Computed values

- OsSb2O6 [C2/c]: HSE06 largest atomic moment 1.21 μB, magnetisation 0.00 T
- orthorhombic VNbSrNaO6 [Fdd2]: r2SCAN largest atomic moment 0.68 μB, magnetisation 0.00 T, lead of parallel spins over the best other order -4 meV per magnetic atom
- monoclinic Ir2SiO7 [P2]: r2SCAN+rVV10 (remark: the magnetic order is undecided) largest atomic moment 0.57 μB, magnetisation 0.06 T, size of the spin polarisation at Fermi level 2 %, lead of parallel spins over the best other order 0.0 meV per magnetic atom
- hexagonal Nb2MnN3 [P6_3/mcm]: r2SCAN largest atomic moment 3.91 μB, magnetisation 0.00 T, size of the spin polarisation at Fermi level 0.00 %, lead of parallel spins over the best other order -107 meV per magnetic atom
- tetragonal PdNi3Cr3 [P4/mmm]: r2SCAN (remark: the magnetic order is undecided) largest atomic moment 2.84 μB, magnetisation 0.13 T, size of the spin polarisation at Fermi level 23 %, lead of parallel spins over the best other order -290 meV per magnetic atom
- monoclinic trivanadium pentoxide (V3O5) [P2_1/c]: r2SCAN+U largest atomic moment 1.46 μB, magnetisation 0.65 T, lead of parallel spins over the best other order 7.3 meV per magnetic atom [measured: V3O5 (P2/c): ordered moment = 1.28 μB (for V, the largest among four V sites, at 1.5 K, by neutron diffraction, on a powder)]
- tetragonal Pd3Co5 [P4/mmm]: r2SCAN largest atomic moment 2.18 μB, magnetisation 1.25 T, size of the spin polarisation at Fermi level 64 %, lead of parallel spins over the best other order 13 meV per magnetic atom
- ScNbOSe3 [P-1]: r2SCAN+rVV10 (remark: the magnetic order is undecided) largest atomic moment 0.55 μB, magnetisation 0.06 T, size of the spin polarisation at Fermi level 41 %, lead of parallel spins over the best other order 0.0 meV per magnetic atom
- hexagonal CrHfMg2C2N2 [P6_3/mmc]: r2SCAN largest atomic moment 1.16 μB, magnetisation 0.00 T, size of the spin polarisation at Fermi level 0.00 %, lead of parallel spins over the best other order -152 meV per magnetic atom
- Ti5Ge [P63/mmc]: r2SCAN (remark: the magnetic order is undecided) largest atomic moment 0.73 μB, magnetisation 0.00 T, size of the spin polarisation at Fermi level 0.00 %
- monoclinic iron ditelluride (FeTe2) [C2/m]: r2SCAN+rVV10 largest atomic moment 2.44 μB, magnetisation 0.00 T, size of the spin polarisation at Fermi level 0.00 %, lead of parallel spins over the best other order -29 meV per magnetic atom
- NiIrO4 [Cmmm]: r2SCAN+U largest atomic moment 1.60 μB, magnetisation 0.00 T, size of the spin polarisation at Fermi level 0.00 %, lead of parallel spins over the best other order -11.2 meV per magnetic atom
- orthorhombic CoFeLu2C2 [Pmmm]: r2SCAN largest atomic moment 1.96 μB, magnetisation 0.00 T, size of the spin polarisation at Fermi level 0.00 %, lead of parallel spins over the best other order -104.7 meV per magnetic atom
- FeInMoO6 [P21]: HSE06 largest atomic moment 3.93 μB, magnetisation 0.00 T, lead of parallel spins over the best other order -147 meV per magnetic atom
- tetragonal Ni9Ge [P4/mmm]: r2SCAN (remark: the magnetic order is undecided) largest atomic moment 0.86 μB, magnetisation 0.52 T, size of the spin polarisation at Fermi level 72 %, lead of parallel spins over the best other order 0.0 meV per magnetic atom
- trigonal cuprous ferrite (CuFeO2) [P3m1]: r2SCAN+U largest atomic moment 3.54 μB, magnetisation 0.00 T, lead of parallel spins over the best other order -115 meV per magnetic atom [measured: CuFeO2 (delafossite, rhombohedral, R-3m): saturation moment per atom = 1.25 μB (powder, in a saturating field, 8 K, pulsed-field magnetization); CuFeO2 (R-3m): ordered moment = 4.4 μB (for Fe, by neutron diffraction)]
- orthorhombic vanadium monoxide (VO) [Pbcm]: HSE06 largest atomic moment 2.12 μB, magnetisation 0.00 T, lead of parallel spins over the best other order -462 meV per magnetic atom
- TiRu2O6 [P42/mnm]: r2SCAN+U largest atomic moment 0.98 μB, magnetisation 0.00 T, lead of parallel spins over the best other order -171 meV per magnetic atom
- FeS [I-4m2]: r2SCAN (remark: the magnetic order is undecided) largest atomic moment 3.12 μB, magnetisation 0.00 T [measured: FeS (P-62c): ordered moment = 3.21 μB (for Fe)]
- monoclinic CuSr4O5 [C2/m]: r2SCAN largest atomic moment 0.52 μB, magnetisation 0.00 T, lead of parallel spins over the best other order -166 meV per magnetic atom
- orthorhombic Ni2Zn2O5 [Cmm2]: r2SCAN+U (remark: the magnetic order is undecided) largest atomic moment 1.61 μB, magnetisation 0.21 T, size of the spin polarisation at Fermi level 41 %, lead of parallel spins over the best other order -3 meV per magnetic atom
- orthorhombic CoGeMoSe6 [Pca2_1]: r2SCAN+rVV10 (remark: the magnetic order is undecided) largest atomic moment 1.16 μB, magnetisation 0.06 T, size of the spin polarisation at Fermi level 100 %, lead of parallel spins over the best other order 0.0 meV per magnetic atom
- tetragonal FeCuBaO3 [I4mm]: r2SCAN+U largest atomic moment 3.72 μB, magnetisation 0.00 T, lead of parallel spins over the best other order -156 meV per magnetic atom
- tetragonal NbCr2O6 [P4_2/mnm]: r2SCAN+U largest atomic moment 2.15 μB, magnetisation 0.62 T, size of the spin polarisation at Fermi level 100 %, lead of parallel spins over the best other order 37 meV per magnetic atom
- trigonal TiGa2S4 [P-3m1]: r2SCAN+rVV10 (remark: the magnetic order is undecided) largest atomic moment 1.09 μB, magnetisation 0.00 T, size of the spin polarisation at Fermi level 0.00 %
- Cr2WSe5 [C2/m]: r2SCAN+rVV10 (remark: the magnetic order is undecided) largest atomic moment 2.88 μB, magnetisation 0.42 T, size of the spin polarisation at Fermi level 20 %
- orthorhombic Os3MnLi [P2_12_12_1]: r2SCAN largest atomic moment 3.60 μB, magnetisation 0.00 T, size of the spin polarisation at Fermi level 0.00 %, lead of parallel spins over the best other order -52 meV per magnetic atom
- orthorhombic vanadium(III) oxybromide (VOBr) [Pmmn]: r2SCAN+rVV10 largest atomic moment 1.49 μB, magnetisation 0.00 T, lead of parallel spins over the best other order -14 meV per magnetic atom
- CrIrSi2 [P21/c]: r2SCAN largest atomic moment 2.36 μB, magnetisation 0.00 T, size of the spin polarisation at Fermi level 0.00 %, lead of parallel spins over the best other order -18 meV per magnetic atom
- tetragonal GaCo4 [I4/m]: r2SCAN largest atomic moment 1.78 μB, magnetisation 1.37 T, size of the spin polarisation at Fermi level 56 %, lead of parallel spins over the best other order 90 meV per magnetic atom
- Mn2Ga [I4/mmm]: PBEsol (remark: the magnetic order is undecided) largest atomic moment 0.62 μB, magnetisation 0.00 T, size of the spin polarisation at Fermi level 0.00 %, lead of parallel spins over the best other order -4 meV per magnetic atom [measured: Mn2Ga (D0_22, I4/mmm): saturation magnetisation = 0.59 T (298 K)]
- orthorhombic Fe3MnBi2BaKO10 [Pmm2]: r2SCAN largest atomic moment 3.65 μB, magnetisation 0.00 T, lead of parallel spins over the best other order -291 meV per magnetic atom